Simulation summary

ordered PbSe0.5Te0.5 (space group No. 123), +0.75% strain applied along the [110] axis by PET-OMAD-S (machine-learned potential) → atomic volume 31.3 Å³ per atom
O4 Ti1 V1 (space group No. 119) by PBEsol (remark: doubtful: it includes the strain energy of another functional's geometry) → E_f -2.84 eV/atom
Ge1 Si3 Ti3 Zr1 (space group No. 6) by PBEsol → lattice constant a 5.078 Å, lattice constant b 3.684 Å, c lattice constant 6.639 Å, density 5.237 g cm⁻³, avg. NN distance rNN 2.523 Å, lattice angle β of the conventional cell 90.61 deg
LiAuCl2 (space group R-3m), on the lattice of LiAgCl2 by r2SCAN → avg. NN distance rNN 2.632 Å, mean Au-site bond distance (CN = 6) 2.783 Å
In3GaO6 (space group R3), +1.6% biaxial strain in the (10-10) plane by PBE → me* 0.16 m_e
ordered Sc0.5Al0.5N (space group No. 166) by CHGNet 0.3.0+D3(BJ) (machine-learned potential) → atomic volume 9.6 Å³ per atom
C2 Mo1 Nb2 Ti1 (space group No. 8) by PBEsol → E_f -0.52 eV/atom
α-cobalt (space group No. 194) by PBEsol → lattice constant a 2.453 Å, c lattice constant 3.963 Å, density 9.476 g cm⁻³, avg. NN distance rNN 2.435 Å, shortest Co nearest-neighbour distance 2.435 Å, maximum first-shell Co–neighbour separation r_max 2.453 Å [measured: a = 2.507, c = 4.072 Å (hcp, 298 K), density 8.9 g/cm³ (hexagonal, 298 K)]
SiGe2N4 (space group I-42d), -1.5% biaxial strain in the (001) plane, other dimensions held by r2SCAN+D3(BJ) → calculated VBM–CBM gap 3.54 eV
Mo1 Se3 Te5 W3 (space group No. 6) by LDA → E_f -0.30 eV/atom
Sr3MgPtO6 (space group R-3c) by PBE (remark: doubtful) → me* 5.77 m_e
Ge1 Ni6 Si2 (space group No. 174), lattice fixed to that of Pd6Si2Ge by PBEsol → electronic DOS in a window of about ±0.2 eV centered on the Fermi energy 0.379 states/eV per atom
w-aluminum nitride, (11-20) plane strained biaxially by +0.8% by PBE0@PBE → calculated direct gap Eg,dir 6.095 eV [measured: unstrained AlN (hexagonal, P63mc): band gap 6.0 eV]
Mg3 S1 Se5 Zn3 (space group No. 8), +2.25% biaxial strain parallel to (001), zero out-of-plane strain by PBE → me* 0.13 m_e
Mn6GaSn (space group P-6m2) by PBEsol → lattice constant a 5.233 Å, c lattice constant 4.168 Å, density 8.704 g cm⁻³, avg. NN distance rNN 2.472 Å
B5 Ga1 N6 (space group No. 189), (11-20) plane strained biaxially by -1.6% by GFN1-xTB (tight binding) (remark: doubtful: it relaxed to a cell whose proportions differ from the given one's by over 8%) → hole effective mass mh* harmonically averaged over directions 1.245 m_e, E_strained − E_unstrained 4.742 meV per atom, mean in-plane stress σ∥ (positive = tensile) -4.576 GPa
Al1 In3 P1 Sb3 (space group No. 25), lattice fixed to that of In3AlAsSb3 by PBE → avg. NN distance rNN 2.743 Å, mean P-site bond distance (CN = 4) 2.677 Å
α-magnesium sulfate by PET-OMat-S (machine-learned potential) → atomic volume 11.5 Å³ per atom [measured: volume 10.96 Å³/atom (4 K, diffraction)]
As6 Nb5 (space group No. 193) by PBEsol → atomic volume 18.2 Å³ per atom
La2Ti2O7 (space group Cmc21) by r2SCAN → calculated VBM–CBM gap 3.28 eV [measured: La2Ti2O7 (P21): optical gap 4.0 eV]
Hf2Ti5N7 (space group C2/m), C2/m order with 43% unlike pairs by PBE → atomic volume 10.3 Å³ per atom
MnGe (space group P213) by PBEsol → spin polarisation near the Fermi level 1.97 %, largest local spin magnetic moment μ_spin 2.005 μ_B [measured: ordered moment 1.83 μB (B20 cubic, for Mn, 10 K, neutron powder diffraction)]
ordered CuI0.25Cl0.75 (space group No. 215), (111) plane strained biaxially by -3% by GFN1-xTB (tight binding) → minimum optical phonon frequency ω_min at the Γ point (imaginary modes negative) 56.11 cm^-1
epsilon-iron monosilicide (space group No. 198) by MACE-MPA-0 (machine-learned potential) → Hill-averaged shear modulus GH 127.0 GPa, polycrystalline Young's modulus (Hill) 310.2 GPa, elastic constant C11 360.4 GPa, elastic constant C12 98.19 GPa, elastic constant C44 124.3 GPa, VRH Poisson's ratio 0.221 [measured: shear modulus 116.5 GPa (ultrasonic interferometry with synchrotron X-rays), Young's modulus 310 GPa, C11 316.7 GPa (single crystal, 300 K), C12 112.9 GPa (single crystal, 292.8 K, ultrasonic pulse-echo), C44 125.2 GPa (single crystal, 300 K)]